At the PBEsol level, Pd₃AuCu₄ (space group Pmm2) (-2% uniaxial strain along [001]) (remark: doubtful) shows a mean ε_trans of 0.714 %.
At the SevenNet-0 (machine-learned potential) level, cubic SrHfO₃ shows a ΔEf of -3.40 eV atom⁻¹. Measurements on SrHfO3 (Pnma) find a formation enthalpy of -1784 kJ/mol (298 K, Kubaschewski's thermochemical tables).
At the r2SCAN level, Cs₄F₂ICl (space group P4/mnc) (remark: doubtful: it includes the strain energy of another functional's geometry) shows an energy relative to the ordered P4/m structure of 13.21 meV atom⁻¹.
According to PBE, elpasolite Cs2NaYF6 (space group Fm-3m) (remark: doubtful) has an orientationally averaged effective hole mass (harmonic average) of 6.020 m0.